Computed values

WC predicts that InY$_{3}$N$_{4}$ [R$\bar{3}$m] has a volume of 14.0 Å³ per atom.

DFT-LDA gives BiCuPI [R3m] a calculated band gap of 0.00 eV.

r²SCAN predicts that a sheet of Bi4TeSe5 (remark: doubtful) has an ionization potential of 6.13 eV.

PBE0@PBE predicts that defect chalcopyrite HgGa2Se4 [I-4] has a calculated smallest direct gap of 2.447 eV. In the lab, it shows a smallest direct gap of 1.95 eV (thiogallate, 300 K, optical).

HSE06@PBE predicts that ordered In$_{0.25}$Al$_{0.75}$N [P3m1] (ε_[0001] = -2.4%, uniaxial) has a calculated smallest direct gap of 2.797 eV.

PET-OMat-S+D3(BJ) (machine-learned potential) predicts that InSc$_{2}$Y$_{2}$N$_{5}$ [R3m] ((0001) biaxial strain, ε = +0.5%) has an energy relative to the unstrained cell of 0.800 meV/atom and a mean in-plane stress, positive in tension of 1.986 GPa.

GGA-PBE gives ordered Hf$_{0.25}$Zr$_{0.75}$O$_{2}$ [Pmm2] a longest distance from O to its first shell of neighbours of 2.078 Å.

GGA-PBEsol predicts that Mg$_{2}$C [Fm$\bar{3}$m] has a calculated band gap of 0.69 eV.

rSCAN predicts that BiPtRhLi [F$\bar{4}$3m] (pressure: 9 GPa) has a mean Fermi velocity of 3.503 10⁵ m/s.

GGA-PBE predicts that ordered Sc$_{0.25}$Ga$_{0.25}$Al$_{0.5}$N [Cm] has a volume of 11.9 Å³ per atom.

GGA-PBEsol gives Rh$_{2}$ZnO$_{4}$ [Fd$\bar{3}$m] a volume of 10.9 Å³ per atom. In experiments on Rh2ZnO4 (Fd-3m), the volume is 11.12 Å³/atom (diffraction).

GGA-PBE predicts that Gd$_{2}$O$_{3}$ [P6/mmm] has a largest spin moment on one atom of 6.777 μB.

GW (G0W0 from PBE) gives cubic BaTiO3 [Pm-3m] (-1.2% biaxial strain in the (001) plane) a calculated band gap of 3.03 eV. In the lab, unstrained BaTiO3 (Pm-3m) shows a band gap of 3.41 eV (thermal gap from high-temperature equilibrium conductivity (above 600 C), conductivity minimum vs PO2).

PBE+D3(BJ) gives Sb8Te9 [R-3m] (+2% uniaxial strain along [11-20], other dimensions held) an energy relative to the unstrained cell of 3.061 meV/atom and a uniaxial stress, positive in tension of 1.575 GPa.

r2SCAN+D3(BJ) predicts that Na5PF2 [P4/mmm] has a lattice constant a of 4.523 Å, a lattice constant c of 7.735 Å, a density of 1.930 g/cm³, a mean distance to the nearest neighbour of 2.356 Å, a shortest distance from Na to its first shell of neighbours of 2.247 Å and a longest distance from Na to its first shell of neighbours of 2.299 Å.

HSE predicts that GeIn2Sb2Te7 [P3m1] (on the lattice of GeBi2Sb2Te7) has a calculated smallest direct gap of 0.865 eV.

GGA-PBE gives Hf$_{2}$LaNaO$_{6}$ [Fm$\bar{3}$m] a calculated band gap of 2.67 eV.

SevenNet-l3i5 (machine-learned potential) gives 6H-SiC [P6$_{3}$mc] a volume of 10.5 Å³ per atom. When SiC (P63mc) is measured, the volume is 10.36 Å³/atom (6-layer polytype, diffraction).

MACE-MPA-0 (machine-learned potential) gives a 2D form of AgBP$_{2}$S$_{6}$ (under an in-plane biaxial strain of +1.5%) an energy relative to the unstrained cell of 3.180 meV/atom and a mean in-plane stress, positive in tension of 0.984 N/m.

Stillinger-Weber (force field) predicts that CdHg2Zn2S5 [Imm2] has a volume of 22.9 Å³ per atom.

GGA-PBEsol predicts that CrLuO$_{3}$ [Pnma] ((001) biaxial strain, ε = +3%) (remark: not the ground state) has a net magnetic moment of 0.60 μB per atom.

DFT-LDA gives BiMn [P6$_{3}$/mmc] (pressure: 1.5 GPa) a density of states within about 0.2 eV of the Fermi level of 1.193 states/eV per atom, a mean Fermi velocity of 2.717 10⁵ m/s, a spin polarisation near the Fermi level of -48.01 % and a largest spin moment on one atom of 2.857 μB. In the lab, BiMn (P63/mmc) at ambient pressure shows an ordered moment of 3.5 μB (single crystal, for Mn, 300 K, single-crystal neutron diffraction).

PBE0@PBE gives chalcopyrite MgSiN2 [I-42d] a calculated smallest direct gap of 5.614 eV. In the lab, MgSiN2 (Pna21) shows a smallest direct gap of 6.35 eV (film, optical transmittance).

r2SCAN+D3(BJ) predicts that Sb$_{2}$Te$_{3}$ [Pnma] has a formation energy of -0.10 eV per atom. As measured, Sb2Te3 (R-3m) has a formation enthalpy of -59.05 kJ/mol (powder, 298 K, EMF with glycerol electrolyte).